TiZr2HfO8 (P2, monoclinic), under 1.5 GPa pressure by GGA-PBEsol → longest distance from O to its first shell of neighbours 2.151 Å, change in volume -0.797 %
MoVTiN3 (P3m1, trigonal), under 4.5 GPa pressure by r²SCAN → density of states within about 0.2 eV of the Fermi level 0.488 states/eV per atom
ordered Hf0.5Ti0.5S2, 2D slab by LDA → electron affinity 5.9 eV
ordered Ga0.75Al0.25P (Pmm2, orthorhombic), -2% [001] uniaxial strain by GGA-PBE → mean electron mass 0.32 electron masses
CaH2 (P42/mnm) by PBE+D3(BJ) (remark: doubtful: it includes the strain energy of another functional's geometry) → energy of formation -0.5 eV per atom [measured: CaH2 (orthorhombic, Pnma): formation enthalpy -181.5 kJ/mol]
Al2GaBN4 (Ama2, orthorhombic) by AM05 (remark: doubtful: it includes the strain energy of another functional's geometry) → energy relative to the I-4 order 2.589 meV/atom
ordered Ag2Se0.5Te0.5 (Pc, monoclinic), under 0.5 GPa pressure by HSE06@PBE (remark: doubtful: the k-points may have missed a band edge, or a crossing of bands) → calculated band gap 0.2 eV
ordered Zr0.5Ti0.5O2 (Pmn21, orthorhombic), ε_biax = +1% in the (001) plane by GGA-PBE (remark: doubtful) → hole mass (harmonic mean over directions) 3.073 m_e
AlB3N4 (Imm2, orthorhombic) by PET-MAD-S 1.6+D3(BJ) (machine-learned potential) → lowest optical phonon at the zone centre (negative if imaginary) -203.1 cm⁻¹
K4ZnP2 (C2221), +4.5% biaxial strain in the (001) plane, other dimensions held by RPBE → calculated band gap 1.1 eV
In3Na5O4 (Pmm2), +0.5% uniaxial strain along [010] by revPBE → volume 20 Å³ per atom
magnesium sulfate (Cmcm, orthorhombic), -2.25% [010] uniaxial strain by r²SCAN → lattice constant a 5.193 Å, lattice constant b 7.698 Å, lattice constant c 6.456 Å, density 3.098 g/cm³, mean distance to the nearest neighbour 1.554 Å, shortest distance from Mg to its first shell of neighbours 1.986 Å [measured: MgSO4 (Cmcm): a = 5.169, b = 7.868, c = 6.467 Å (4 K, diffraction, on the paper's own axes); unstrained MgSO4 (orthorhombic, Cmcm): density 2.96 g/cm³]
MnBiSbSe4, sheet by LAK → net moment 0.7 μB per atom
B2 AuY by WC → calculated band gap 0.0 eV
AlCu2Rh (P4/mmm, tetragonal) by WC → density of states within about 0.2 eV of the Fermi level 0.250 states/eV per atom, mean Fermi velocity 6.274 10⁵ m/s
Al3Ga4As6P (I-4m2, tetragonal) by PBE+D3 → mean electron mass 0.07 electron masses